r2SCAN+SOC predicts that AuPd (#51) has a density of states within about 0.2 eV of the Fermi energy of 0.655 states/eV per atom and a mean Fermi velocity ⟨vF⟩ of 3.815 10⁵ m/s.

PET-OMat-S (machine-learned potential) gives a silver atom occupying a nickel lattice site (Ag_Ni) in Ni6Pd2PtCa3 (#12) (1/18 substitution) a ΔE_sub of 0.15 eV.

PET-OMAD-S (machine-learned potential) gives Ru2PtAg (R3m) a ΔEf of 0.13 eV atom⁻¹.

r2SCAN+SOC predicts that the (110) surface of Ca2LaY (P4mm) (10.5 Å film) (remark: doubtful: it includes the strain energy of another functional's geometry) has a specific surface energy of 0.66 J/m^2.

r²SCAN predicts that the (11-20) face of Hf3N (#182) (film 8.3 angstroms in thickness) has a density of states within about 0.2 eV of the Fermi energy of 0.944 states/eV per atom.

r2SCAN+rVV10 gives the (100) face of SnCoHf2 (#11) (film 5.4 angstroms in thickness) a density of states within about 0.2 eV of the Fermi energy of 0.719 states/eV per atom.

HSEsol gives the (010) face of Al2In3P3Sb2 (#8) (film 8.4 angstroms in thickness) a conduction band minimum below the vacuum level of 3.88 eV.

SevenNet-0 (machine-learned potential) predicts that AuNaKAsO4 (#82) has a ΔEf of -1.26 eV atom⁻¹.

mBJ gives an arsenic atom occupying a phosphorus lattice site (As_P) in ZnAgPS4 (#82) (1/5 substitution) a calculated largest gap near EF of 2.399 eV and a calculated HOMO-LUMO energy gap ΔEHL of 2.399 eV. In the lab, undoped ZnAgPS4 (Pna21) shows a band gap of 2.76 eV (powder, optical gap).

r²SCAN predicts that a scandium atom occupying a vanadium lattice site (Sc_V) (site 2 of 2) in IrV2WO8 (#44) (1/6 substitution) has a lattice constant a of 6.526 Å, a unit-cell parameter b of 6.585 Å, a unit cell dimension c of 5.972 Å, a mean distance between the dopant and its 6 nearest neighbours of 2.087 Å and a per-atom volume change ΔV/V0 of 1.483 %.

optB86b-vdW predicts that CdSnAt4 (P21/m) has a mh* (harmonic average over directions) of 0.659 m0.

DSH predicts that a titanium atom occupying a tin lattice site (Ti_Sn) (6-fold site) in tritin tetraoxide (Sn3O4) (#14) (1/12 substitution) has a calculated largest gap near EF of 2.861 eV and a calculated HOMO-LUMO energy gap ΔEHL of 2.861 eV. When Sn3O4 (P21/c) is measured, the band gap is 2.46 eV (powder, nanostructure, UV-vis diffuse reflectance).

HSE03 predicts that the (010) face of AlGaAsSb (#8) (film 5.3 angstroms in thickness) has a density of states within about 0.2 eV of the Fermi energy of 0.274 states/eV per atom.

r2SCAN+D4 predicts that a two-dimensional structure of LiCN4H2O has an E_vac − E_VBM of 5.94 eV.

r2SCAN+SOC predicts that the (10-11) face of Cu2Ir3 (#166) (film 6.9 angstroms in thickness) (remark: doubtful: it includes the strain energy of another functional's geometry) has a specific surface energy of 2.54 J/m^2.

r2SCAN+D3(BJ) gives Sn2MgO3 (#59) a volume of 17.1 Å³ per atom.

HSE predicts that the (100) face of Mg2BaSi2 (#139) (film 13.8 angstroms in thickness) (remark: doubtful: it includes the strain energy of another functional's geometry) has a specific surface energy of 0.93 J/m^2.

r²SCAN gives a selenium atom occupying a tellurium lattice site (Se_Te) in RuZr6Te2 (#157) (1/6 substitution) a density of states within about 0.4 eV of the Fermi energy of 0.728 states/eV per atom.

r2SCANh+SOC predicts that a neutral sulfur vacancy defect (Vac_S) (site 2 of 3) in PtTiS3Se (#8) (36 atoms/cell) has a calculated largest gap near EF of 1.105 eV and a calculated HOMO-LUMO energy gap ΔEHL of 1.105 eV.

PET-OMat-S (machine-learned potential) gives GaPd2GdSi2 (#65) a transverse sound velocity vt of the polycrystalline aggregate of 2.530 km/s and an elastic Debye temperature θD of 326.5 K.

HSE predicts that Sn2Pb8Se3S3Te4 (#38) has a calculated band-gap energy of 0.76 eV.

r²SCAN predicts that a (10-10)-oriented film of MnSc6As2 (slab thickness of about 12 Å, indexed in the ordered cell, Sc atoms nearest the surface replaced with Ti) has a density of states within about 0.2 eV of the Fermi energy of 0.494 states/eV per atom, a spin polarisation in the vicinity of the Fermi level of 8.07 % and a max. atomic spin moment ms of 2.578 Bohr magnetons.

MGGAC predicts that the (110) face of IrKCs2H6 (#225) (film 12.4 angstroms in thickness) has a conduction band minimum below the vacuum level of 0.74 eV.

HISS predicts that a (10-10)-oriented film of Zn2Cu7 (with a thickness of about 12 Å) (remark: doubtful) has a vacuum work function of 4.56 eV.

HSEsol predicts that the (10-10) face of PtV3Zr2 (#194) (film 13.2 angstroms in thickness) (remark: doubtful: it includes the strain energy of another functional's geometry) has a specific surface energy of 2.58 J/m^2.

GGA-PBEsol gives NiAl5Ca4O13 (#1) (dopants on nearby sites) a total spin magnetic moment of the cell of 6 Bohr magnetons, a max. atomic spin moment ms of 1.823 Bohr magnetons and a pair interaction energy (negative = attractive) of -0.182 eV.

r²SCAN predicts that the (10-11) face of CuRh4 (#166) (film 9.2 angstroms in thickness) has a specific surface energy of 2.51 J/m^2.

TM gives a neutral silver vacancy defect (Vac_Ag) (site 2 of 2) in SnGaAg2Se4 (#82) (40 atoms/cell) a density of states within about 0.4 eV of the Fermi energy of 0.208 states/eV per atom.

HSE predicts that Bi2Mg2KRb (#99) has a calculated largest gap near EF of 0.904 eV and a calculated HOMO-LUMO energy gap ΔEHL of 0.904 eV.

HSE predicts that Sn substituting for P in HfP2S6 (Fdd2) (1 in 8) has a calculated largest gap near EF of 2.849 eV and a calculated HOMO-LUMO energy gap ΔEHL of 0.000 eV.

N12 predicts that alpha-cristobalite GeO2 (P41212) has a calculated largest gap near EF of 3.751 eV and a calculated HOMO-LUMO energy gap ΔEHL of 3.751 eV. Experimentally, GeO2 (rutile, P42/mnm) has a band gap of 4.68 eV.

HISS predicts that the (11-20) face of InCuPd2 (#156) (film 4.4 angstroms in thickness) has a vacuum work function of 4.34 eV.